First-principles data

Crystal	Symmetry	System	Functional	Result	experiment
LaI2	I4/mmm	-	DFT (PBE)	cell volume per atom 41.5 Å³ per atom	volume = 35.81 Å³/atom (diffraction)
monoclinic AuO	C2/m	-	r²SCAN+rVV10	magnetic moment 0.00 Bohr magnetons per atom	-
rhombohedral ULiSbO$_{6}$	R3	-	r2SCAN meta-GGA	magnetic moment 0.00 Bohr magnetons per atom	-
NaRu(PO4)2	R-3	-	r2SCAN meta-GGA	theoretical direct band gap 1.00 eV	-
rhombohedral CrAl$_{3}$Zn$_{2}$O$_{8}$	R-3m	-	r²SCAN+U	magnetic moment 0.00 Bohr magnetons per atom	-
Ni5Te3	I4/mmm	-	r²SCAN+rVV10	theoretical E$_{gap}$ 0.00 eV	-
orthorhombic Tl$_{7}$Rb$_{2}$Br$_{9}$	Amm2	-	r2SCAN meta-GGA	formation enthalpy -1.15 eV atom⁻¹	-
tetragonal Mn$_{4}$La$_{2}$Si$_{3}$H$_{2}$	I4/mmm	-	r2SCAN meta-GGA	calculated density 5.16 g cm⁻³; E$_{hull}$ (compound itself excluded from the hull) 64 meV atom⁻¹; cohesive energy 4.13 eV atom⁻¹; density of states at the Fermi level 0.08 per eV per atom	-
CaAuSn	Pnma	-	r2SCAN meta-GGA	cell volume per atom 23.9 Å³ per atom	-
NiPd3Zn	P4/nmm	-	r2SCAN meta-GGA	formation enthalpy -0.27 eV atom⁻¹	-
Ba5PtTlGa	Fmmm	-	DFT (PBE)	cell volume per atom 40.4 Å³ per atom	-
cubic AcTe	Pm-3m	-	DFT (PBE)	formation enthalpy -1.40 eV atom⁻¹	-
PaCo2Si2	P4/nmm	-	r2SCAN meta-GGA	calculated density 9.40 g cm⁻³; cohesive energy 5.75 eV atom⁻¹; density of states at the Fermi level 0.391 per eV per atom	-
trigonal Sn$_{3}$TlK$_{2}$As$_{3}$	P3m1	-	r2SCAN meta-GGA	magnetic moment 0.00 Bohr magnetons per atom	-
LiBO2	P21/c	-	DFT (PBE)	magnetic moment 0.00 Bohr magnetons per atom	-
rhombohedral Pt$_{3}$Rb$_{2}$O$_{4}$	R-3m	-	HSE06 hybrid DFT	theoretical direct band gap 3.04 eV	-
ZrMnAl2	P4/mmm	no spin	r2SCAN meta-GGA	calculated density 5.35 g cm⁻³; cohesive energy 4.17 eV atom⁻¹; density of states at the Fermi level 1.304 per eV per atom	-
orthorhombic Rb$_{2}$SiAs$_{2}$	Ibam	-	DFT (PBE)	formation enthalpy -0.45 eV atom⁻¹	-
orthorhombic rhodium silicide	-	-	a learned potential, on slabs that it relaxed and DFT didn't	Wulff-averaged surface energy from slabs optimized by a machine learning interatomic potential without DFT relaxation 2.30 J m⁻²; Wulff area fraction of the main facet family from slabs relaxed with a machine-learning potential but not with DFT 32 %; Wulff shape flatness (MLIP-relaxed slabs, no DFT relaxation) 1.25; Wulff shape elongation (MLIP-relaxed slabs, no DFT relaxation) 1.02; sphericity of the equilibrium crystal shape from slabs relaxed with a machine-learning potential rather than DFT 0.94	-
anti-Ruddlesden-Popper Sr4P2O	I4/mmm	-	HSE06 hybrid DFT	theoretical direct band gap 1.98 eV; calculated density 3.87 g cm⁻³; E$_{hull}$ (compound itself excluded from the hull) -23 meV atom⁻¹	-
trigonal Cu$_{3}$CsSe$_{2}$	P-3m1	-	r2SCAN meta-GGA	O$_{2}$ mass uptake (step 1) 6.0 %	-
tetragonal MgLiRbI$_{4}$	I-4	compare: mixture	RPBE	V$_{RPBE}$ 52.12 Å³ per atom; RPBE formation energy -1.252 eV atom⁻¹	-
orthorhombic MnCuLiS$_{2}$	Fdd2	-	HSE06 hybrid DFT	magnetic moment 0.00 Bohr magnetons per atom	-
cubic Sn$_{3}$Ru$_{3}$As$_{4}$	Im-3m	-	r2SCAN meta-GGA	formation enthalpy -0.18 eV atom⁻¹	-